Calculated properties

Crystal, Space group, Case, Functional, Remark, Result, measured
tetragonal Ta₂NbRu, P4/mmm, -, optPBE-vdW, -, volume 17.0 Å^3/atom, -
2H-TaS₂, P6₃/mmc, "+3% uniaxial strain along [1-100], other dimensions held", rVV10, without LO-TO splitting, highest optical phonon frequency at Γ 379 1/cm, "unstrained TaS2 (2H, P63/mmc): highest zone-centre phonon 400 cm⁻¹ (Raman spectroscopy)"
orthorhombic SbO₂At, Cmcm, +1% biaxial strain in the (001) plane, r2SCAN+D3(BJ), doubtful, DOS near EF (about ±0.2 eV) 0.339 states/eV per atom, -
monoclinic Zr₅W, C2/m, -, MACE-MPA-0 (machine-learned potential), -, B0 97 GPa, -
cubic V₆IrAl, Pm3̄, -, DFT (PBEsol), -, lowest ω_opt(Γ) (< 0 if imaginary) 146.8 1/cm; electron-phonon coupling strength λ 0.578; electron mean free path at 300 K 2.548 nm, -
hexagonal NaAgF₂, P6₃/mmc, -, optB88-vdW, -, volume 13.8 Å^3/atom, -
rhombohedral MgY₂Te₄, R3̄m, -, DFT-LDA, -, volume 30.2 Å^3/atom, -
monoclinic CuAl₅, C2/m, -, DFT (PBEsol), without LO-TO splitting, highest optical phonon frequency at Γ 351 1/cm, -
Rb2Na2HfTe4, C222, -, r2SCAN+D3(BJ), -, formation energy per atom -1.12 eV/atom, -
D019 Ti₃Ga, -, -, r2SCAN meta-GGA, -, length of lattice vector a 5.685 Å; unit cell dimension c 4.619 Å; crystallographic density Dx 5.480 g/cm³; average nearest-neighbor distance ⟨dNN⟩ 2.784 Å, "a = 5.75, c = 4.636 Å (α2, D0_19)"
Na2MnSnTe4, P-4, -, HSE12, -, computed band gap 1.79 eV, -
rhombohedral La₆FeRuBi₂, R3m, -, AM05, -, volume 29.6 Å^3/atom, -
rhombohedral Sr₃Ca₃SnS₈, R3̄m, -, DFT (PBEsol), -, c13 33.16 GPa; c33 88.00 GPa; c44 37.31 GPa; isotropic Poisson ratio (VRH) 0.243; polycrystalline P-wave velocity 5.281 km/s; shear sound speed (polycrystalline) 3.077 km/s, -
trigonal Hf₄ZrS₉Te, P3m1, -, HSE06+D3(BJ), -, DOS near EF (about ±0.4 eV) 0.149 states/eV per atom; Hill-averaged shear modulus GH 31.18 GPa; E_Hill 75.70 GPa; c11 142.2 GPa; c12 25.11 GPa; c13 12.38 GPa, -
orthorhombic TaRu₅, Cmmm, -, HSE12s, without LO-TO splitting, highest optical phonon frequency at Γ 256 1/cm, -
trigonal GaAl₂NP₂, P3m1, -0.5% biaxial strain in the (0001) plane, DFT-LDA, doubtful: the gap is so narrow that the bands may be crossed or inverted, computed band gap 0.04 eV, -
tetragonal ordered ZnSe₀.₈Te₀.₂, I4̄m2, -1% biaxial strain in the (100) plane, PET-OMAD-S+D3(BJ) (machine-learned potential), -, volume 22.4 Å^3/atom, -
cubic HfIn₃N₄, Pm3̄m, -, DFT-LDA, -, DOS near EF (about ±0.4 eV) 0.247 states/eV per atom; formation energy referenced to the Fm3̄m phases of HfN and InN 165.6 meV atom⁻¹, -
tetragonal Ba₃In₂O₆, I4/mmm, +4.5% shear strain between [110] and [001], PET-MAD-S 1.6 (machine-learned potential), -, lowest ω_opt(Γ) (< 0 if imaginary) 62.45 1/cm, -
tetragonal YFe₂GeSi, I4mm, +1.5% biaxial strain in the (001) plane, DFT (PBEsol), without LO-TO splitting, highest optical phonon frequency at Γ 425 1/cm, -
tetragonal Zr₂WRh, P4/mmm, -, HSE06 hybrid DFT, -, computed band gap 0.00 eV, -
trigonal SrLaPt₂Ga₂, P3̄m1, -, HSE06 hybrid DFT, -, computed band gap 0.00 eV, -
tetragonal Cs₂NaLiSe₂, P4̄m2, -, HSE06 hybrid DFT, doubtful: it includes the strain energy of another functional's geometry, formation energy referenced to the P4/nmm phases of CsNaSe and CsLiSe 21.93 meV atom⁻¹, -
Lu2Ge2O7, C2/m, -, HISS, -, computed band gap 6.84 eV, -
Zr2AuCd, P4mm, -, r2SCAN meta-GGA, -, formation energy per atom -0.35 eV/atom, -
tetragonal Cu₂InGaTe₄, I4̄, -, HSE06 hybrid DFT, -, computed band gap 1.21 eV, "Cu2InGaTe4 (alloy, I-42d): band gap 1.27 eV (film, optical absorption)"
tetragonal RaAu₂I₆, I4/mmm, -, PET-MAD-S 1.6 (machine-learned potential), -, lowest ω_opt(Γ) (< 0 if imaginary) 33.22 1/cm, -
monoclinic La₃Y₃InGa₂Ge₃, C2, -3% biaxial strain in the (001) plane, r2SCAN meta-GGA, -, length of lattice vector a 9.132 Å; lattice parameter b 10.95 Å; unit cell dimension c 6.183 Å; crystallographic density Dx 6.361 g/cm³; average nearest-neighbor distance ⟨dNN⟩ 2.820 Å; shortest Ge–neighbor distance in the first coordination shell 2.575 Å, -
tetragonal Ag₂ZnGeTe₄, I4̄2m, -, DFT-LDA, -, lowest ω_opt(Γ) (< 0 if imaginary) 34.52 1/cm, -
tetragonal ReO₃, P4/mmm, -, HSE06 hybrid DFT, -, volume 12.9 Å^3/atom, ReO3 (Pm-3m): volume 13.02 Å³/atom (diffraction)
monoclinic ScAlSe₂O₆F₂, Pm, -, r2SCAN meta-GGA, -, crystallographic density Dx 3.852 g/cm³; average nearest-neighbor distance ⟨dNN⟩ 1.776 Å; length of lattice vector a 3.925 Å; lattice parameter b 6.398 Å; unit cell dimension c 6.247 Å; β (conventional cell) 91.26 deg, -
NiAgIn4, P4/mmm, -, r2SCAN meta-GGA, -, formation energy per atom -0.12 eV/atom, -